Within DFT (LDA), Zn3SiTe in Pmmm is found to have an enthalpy of formation of 0.23 eV/atom. AlY2ScO6 in No. 187 was studied in MACE-MPA-0+D3(BJ) (machine-learned potential), where its c44 equals 97.76 GPa, its ν_VRH equals 0.311, its longitudinal sound velocity vl (polycrystalline) equals 7.407 km/s, its polycrystalline shear wave velocity equals 3.877 km/s and its Debye temperature (elastic) equals 552.9 K. As measured, unstrained Sb (A7 (Sb-I), R-3m) has a highest zone-centre phonon of 149.8 cm⁻¹ (300 K, Raman spectroscopy). rhombohedral Sb ([11-20] axis strained by +2%, remaining dimensions unchanged) was studied in PET-OMAD-S (machine-learned potential) (remark: without LO-TO splitting), where its highest-frequency Γ mode without LO–TO splitting equals 135 cm-1. Experimentally, Ru4LaP12 (Im-3) has a band gap of 0 eV (a metal, no gap). skutterudite Ru4LaP12 was studied in DFT (PBE), where its theoretical E_gap equals 0.00 eV.